First-principles data

| Compound | Symmetry | Case | Method | Computed minimum direct band gap [eV] | measured |
|---|---|---|---|---|---|
| InAlN2 | #187 | in the unit cell of ScAlN2 | r²SCAN0 | 3.972 | Al0.5In0.5N (alloy, wurtzite, P63mc): optical gap = 2.56 eV (film, sputtered on sapphire, degenerate n-type 10^20-10^21 cm-3, Burstein-Moss shifted) |
| Si2GeO6 | C222 | at 20 GPa | r²SCAN | 4.112 | - |
| cubic BaZrO3 | #221 | at a pressure of 3 GPa | PBE0@PBE | 5.981 | BaZrO3 (cubic perovskite, Pm-3m) at ambient pressure: smallest direct gap = 4.89 eV (UV-visible transmittance) |
| GaLuO3 | #44 | - | AM05 | 3.018 | - |
| Y2In3GaN6 | #8 | - | mBJ | 2.148 | - |
| AlB5As6 | P-6m2 | - | PBE+D3(BJ) | 0.557 | - |
| 2H-WTe2 | #194 | - | HSE06@PBE | 1.532 | - |
| Ga2PAs | #8 | under uniaxial strain of -1.5% in the [100] direction | WC | 0.827 | GaP0.5As0.5 (alloy, F-43m): smallest direct gap = 2.04 eV (polycrystal, 1e+17 carriers per cm³, 300 K, electroreflectance) |
| ScAlN2 | #123 | - | PBE0 | 2.567 | - |
| B1 SrTe | - | - | PBEsol0 | 3.605 | smallest direct gap = 3.6 eV (optical spectroscopy) |
| Ga4Se3S | #156 | - | GW (G₀W₀@PBE) | 1.877 | - |
| GeSi7 | Pm | -1.2% uniaxial strain along [001] | rSCAN | 0.416 | - |